Simulation summary

r2SCAN meta-GGA run on monoclinic ZrSn3O8 in No. 3 finished: G-modulus = 82 GPa, E-modulus = 214 GPa
r2SCAN meta-GGA run on orthorhombic HfW2N4 in No. 57 finished: E_f = -1.15 eV atom⁻¹
r2SCAN meta-GGA run on triclinic GeSiB38As38(2-1-10) surface in No. 1 (remark: may be polar) finished: surface energy = 1.69 J/m^2
r2SCAN meta-GGA run on cubic YHf3C4(100) surface in No. 221 finished: surface energy = 1.56 J/m^2
r²SCAN, of the electrons alone, at long wavelengths run on cubic LiBiS2 in No. 227 finished: refractive index anisotropy (Δn) = 0.000, refr. index = 2.920
r²SCAN+U run on V2WO6 in P321 finished: crystal density = 6.63 g/cc, decomposition energy (negative if stable) = 40 meV atom⁻¹ [experiment: V2WO6 (trirutile, P42/mnm): density 6.64 g/cm³ (powder, X-ray density)]
r2SCAN meta-GGA run on Pb3Y2Si3O12 in P63/m, (10-12) surface (remark: perhaps lowered by a distortion) finished: surface energy = 0.82 J/m^2
HSE06 with spin-orbit coupling run on SrWON2 in Amm2 finished: CBM spin splitting (HSE06) = 515 meV, HSE06 band gap including spin-orbit coupling = 1.22 eV, VB-edge spin splitting Δ_v from HSE06 = 0.000 meV, HSE06 k-linear spin-splitting coefficient at the VBM = 0.01 eV Å, direct–fundamental bandgap difference ΔE_g in HSE06 with SOC = 1.60 eV, valley splitting Δ_v of the valence band edge at the HSE06 level = 0.000 meV
r2SCAN meta-GGA run on La2NdTe3 in P-62m finished: polarised reflectance contrast ΔR at 633 nm = 0 points, a* − b* = 8.0
r²SCAN+rVV10 run on rhombohedral Mg2PdCuSnSb in No. 160 finished: minimum ħω_p over polarizations = 6.31 eV, intermediate principal plasma energy normalized to the largest = 1, α_sol (flat surface) = 35 %, visible light transmittance of a film 10 nm thick = 71 %, plasmonic quality factor −ε_1/ε_2 at 633 nm = 0.88, R(633 nm) = 50 %
r²SCAN+DMFT at 600 K with no U on the anions run on rhombohedral Ni3TeO6 in No. 146, double counting: following, bands: r2scan, kelvin: 600, wavelength: 633 finished: band gap in the paramagnetic state (DMFT optics) = 1.7 eV, reflectance at a wavelength of 633 nm from dynamical mean-field theory = 13 %, optical absorption coefficient α at λ = 633 nm (DMFT) = 0.2 per μm, threshold energy hν for an absorption coefficient of 5 per μm (insulator, DMFT) = 3.0 eV, solar-weighted absorptance of the 200-nm-thick insulator film from dynamical mean-field theory = 11 % [experiment: Ni3TeO6 (R3): band gap 2.6 eV (single crystal, optical transmittance)]
r2SCAN meta-GGA run on rhombohedral RbSn2P2 in No. 166 finished: root-mean-square Fermi speed ⟨v_F²⟩^(1/2) = 4.04 10⁵ m/s, plasma frequency along the a axis = 2.50 eV, plasma frequency along the b axis = 2.50 eV, c-axis plasma energy ħω_p = 1.15 eV, ω_p,mid/ω_p,min = 2.2
r2SCAN meta-GGA run on PdCu5Zn6 in P-3m1 finished: volume = 12.7 Å³ per atom
r²SCAN+U run on tetragonal K2MgV2O7 in No. 113 finished: crystal density = 2.63 g/cc, decomposition energy (negative if stable) = -3 meV atom⁻¹
r²SCAN+rVV10 run on tetragonal BiCuOSe in No. 129 finished: net magnetization = 0.00 μB per atom
r²SCAN+rVV10 run on Y5Ru2Bi in I4/mcm finished: E_f = -0.51 eV atom⁻¹
r²SCANh run on LaDyTi2O5S2 in I4mm (remark: 4f levels left out) finished: calculated smallest direct band-gap energy E_g,dir = 1.75 eV, calculated band gap with SOC = 1.68 eV
r2SCAN meta-GGA run on hexagonal Tc6IrSi in No. 174 finished: net magnetization = 0.00 μB per atom
r2SCAN meta-GGA run on tetragonal YScZr2N4(110) surface in No. 123 finished: workfunction = 1.85 eV
r2SCAN meta-GGA run on cubic Ir3In3Ge4 in No. 229 finished: intermediate principal plasma energy normalized to the largest = 1, α_sol (flat surface) = 48 %, visible light transmittance of a film 10 nm thick = 38 %, plasmonic quality factor −ε_1/ε_2 at 633 nm = 0.00, R(633 nm) = 40 %, polarised reflectance contrast ΔR at 633 nm = 0 points
r2SCAN meta-GGA run on Sr2Rh in I4/m, spin-orbit: if heavy finished: logarithmic moment ω_log of the Eliashberg spectral function at the r2SCAN level, after any spin-orbit correction = 8.9 meV, product λ⟨ω²⟩ of EPC constant and mean square phonon frequency in r2SCAN, with any SOC correction = 24 meV²
r2SCAN meta-GGA run on HfO2 in Pbca finished: volume = 11.6 Å³ per atom [experiment: volume 11.04 Å³/atom (diffraction)]
r2SCAN meta-GGA run on triclinic SrPbLa2Ni2Ru2O12 in No. 1 finished: K_0 = 161 GPa
r²SCAN+rVV10 run on cubic ZnIn3N4(331) surface in No. 215 finished: surface energy = 1.51 J/m^2
r2SCAN meta-GGA run on tetragonal Mg5ZnSn6Sb12(110) surface in No. 82 (remark: perhaps lowered by a distortion) finished: surface energy = 0.50 J/m^2
r²SCAN+rVV10 run on 2H-WSe2 finished: κ_L along a at 300 K (BTE, r2SCAN) = 57.50 W/m·K, lattice contribution to the thermal conductivity along b at 300 K (Boltzmann transport, r2SCAN meta-GGA) = 57.50 W/m·K, lattice thermal conductivity along [001] at 300 K obtained by solving the BTE with r2SCAN force constants = 2.72 W/m·K, phonon MFP at 50% of cumulative κ_L at 300 K from the Boltzmann transport equation with r2SCAN = 151.0 nm, average lattice thermal conductivity κ_L at 300 K without isotope scattering (Boltzmann transport equation, r2SCAN) = 42.24 W/m·K, 4-phonon to total scattering rate ratio for heat-carrying modes (phonon BTE, r2SCAN, 300 K) = 2.0 % [experiment: thermal conductivity 40 W/(m K) (in the basal plane, 295 K, time-domain thermoreflectance), thermal conductivity 2.2 W/(m K) (along c, 295 K, time-domain thermoreflectance)]
r2SCAN meta-GGA run on tetragonal Ta2NbB3O12 in No. 141 finished: crystal density = 7.08 g/cc, decomposition energy (negative if stable) = 0 meV atom⁻¹, cohesive energy = 7.05 eV atom⁻¹
r2SCAN meta-GGA run on tetragonal Cs2PbSi in No. 122 finished: high-frequency dielectric constant ε_∞ (r2SCAN) = 7.21
r²SCAN+rVV10 run on Al9Sb5Te6 in Pmm2 finished: E_f = -0.34 eV atom⁻¹
HSE06 hybrid DFT run on orthorhombic Mg2GeS4 in No. 74 finished: calculated smallest direct band-gap energy E_g,dir = 1.26 eV
r2SCAN meta-GGA run on hexagonal Tl2NbS2 in No. 194 finished: minimum ħω_p over polarizations = 2.41 eV, intermediate principal plasma energy normalized to the largest = 1, α_sol (flat surface) = 44 %, visible light transmittance of a film 10 nm thick = 54 %, plasmonic quality factor −ε_1/ε_2 at 633 nm = 0.48, R(633 nm) = 45 %
r2SCAN meta-GGA run on monoclinic ZnGaGeN3(203) surface in No. 4 finished: surface energy = 1.83 J/m^2